{"compound": "hexagonal LiGdZn₂Ge₂", "space_group": "P6₃/mmc", "method": "r2SCAN", "formation energy [eV atom⁻¹]": -0.51}
{"compound": "Li2CdGeS4", "space_group": "Pmn21", "system": "(120) surface", "method": "r2SCAN+rVV10", "surface energy [J/m2]": 0.43}
{"compound": "hexagonal V₁₂Al₃C₈", "space_group": "P6₃/mcm", "method": "r2SCAN", "bulk modulus B [GPa]": 212}
{"compound": "NaBiHf2O6", "space_group": "Pmn21", "method": "G0W0@r2SCAN", "lowest direct r2SCAN+G0W0 bandgap [eV]": 5.13, "difference between the direct and fundamental band gaps (G0W0 from r2SCAN) [eV]": 0.23}
{"compound": "hexagonal Y2O2S", "space_group": "P-3m1", "method": "diffusion Monte Carlo on cohesion (with LDA's fixed nodes, against r2SCAN)", "cohesive energy correction ΔE_coh from diffusion quantum Monte Carlo [eV atom⁻¹]": 0.10}
{"compound": "monoclinic EuHfF₇", "space_group": "P2₁", "method": "r2SCAN+rVV10", "computed energy gap [eV]": 0.93}
{"compound": "orthorhombic Ti₃H₂", "space_group": "Immm", "method": "r2SCAN", "first-stage gravimetric H₂ release capacity [%]": 1.38}
{"compound": "tetragonal NdCoSi₃", "space_group": "I4mm", "method": "r2SCAN, quasi-harmonic to first order", "r²SCAN orientation-averaged coefficient of linear thermal expansion at 300 K [×10⁻⁶ K⁻¹]": 10.5, "mean linear CTE (300–1000 K, r2SCAN) [×10⁻⁶ K⁻¹]": 11.4, "average Grüneisen parameter at 300 K (r2SCAN)": 1.69, "αV BT (300 K, r²SCAN) [MPa/K]": 3.87}
{"compound": "FeAl", "space_group": "Pm-3m", "system": "no spin", "method": "r2SCAN", "volume [Å^3/atom]": 11.4, "experiment": "FeAl (Pm-3m): volume 12.32 Å³/atom (diffraction)"}
{"compound": "triclinic LiCo(PO₄)(OH)", "space_group": "P1̄", "method": "r2SCAN", "G [GPa]": 80, "Young's modulus E [GPa]": 196}
{"compound": "defect chalcopyrite ZnGa₂S₄", "method": "r2SCAN", "formation energy [eV atom⁻¹]": -0.89}
{"compound": "tetragonal NdSmMn₄Ge₄", "space_group": "P4/mmm", "method": "r2SCAN", "remark": "4f moments left out", "largest site-resolved magnetic moment [Bohr magnetons]": 3.62, "magnetic polarization J [T]": 0.00, "spin polarization ratio at the Fermi energy (absolute value) [%]": 0.00, "energy of the lowest non-ferromagnetic order relative to the ferromagnetic state [meV per magnetic atom]": -75}
{"compound": "rhombohedral MgB₉N", "space_group": "R3̄m", "method": "r2SCAN", "magnetic moment per atom [μ_B/atom]": 0.00}
{"compound": "monoclinic SrV₃O₈", "space_group": "Cm", "method": "r2SCAN", "remark": "the magnetic order is undecided", "largest site-resolved magnetic moment [Bohr magnetons]": 0.56, "magnetic polarization J [T]": 0.08, "energy of the lowest non-ferromagnetic order relative to the ferromagnetic state [meV per magnetic atom]": 0.0}
{"compound": "rhombohedral K₂LiAlH₆", "space_group": "R3̄m", "method": "r2SCAN", "H₂ removal energy averaged over the entire H₂ content [eV per molecule]": 1.10, "theoretical gravimetric H₂ release capacity [%]": 5.12}
{"compound": "Au2Be", "space_group": "I4/mmm", "method": "optB86b-vdW", "volume [Å^3/atom]": 14.3}